DFT results

Formula & Symmetry & System & experiment & Functional & Volume per atom [Å³/atom] \\
\hline
SrBe$_2$P$_2$ & P$\bar{3}$m1 & - & - & PBEsol & 16.9 \\
NbCu$_3$ & Pm$\bar{3}$m & - & - & r2SCAN & 13.6 \\
GaAl$_3$BSb$_5$ & R3m & - & - & SevenNet-l3i5 (machine-learned potential) & 27.5 \\
Sn$_3$TeSe$_5$ & R3 & +1.5% (0001) biaxial strain & - & r²SCAN+rVV10 & 27.8 \\
BP & P63/mmc & - & BP (F-43m): volume = 11.68 Å³/atom (diffraction) & LDA & 17.2 \\
Be$_2$Zn$_3$CdSe$_3$STe$_2$ & P1 & - & - & r²SCAN+SOC & 22.9 \\
Ta$_2$Se & P4/nmm & +2% (001) biaxial strain & unstrained Ta2Se (P4/nmm): volume = 18.67 Å³/atom (diffraction) & rVV10 & 20.2 \\
Ga$_7$AlSe$_8$ & P3m1 & - & - & HSE06+D3(BJ) & 23.6 \\
HfTaSe$_2$Te$_2$ & P2/m & - & - & rev-vdW-DF2 & 26.5 \\
HfTi$_2$Te$_6$ & P$\bar{3}$1m & -1% (0001) biaxial strain & - & r²SCAN+D3(BJ) & 27.9 \\
Na$_2$LiAg$_3$C$_6$ & R32 & - & - & r2SCAN & 19.7 \\
zinc-blende CdSe & F-43m & -2% biaxial strain in the (110) plane & unstrained CdSe (P63mc): volume = 28.05 Å³/atom (diffraction) & PBEsol & 27.6 \\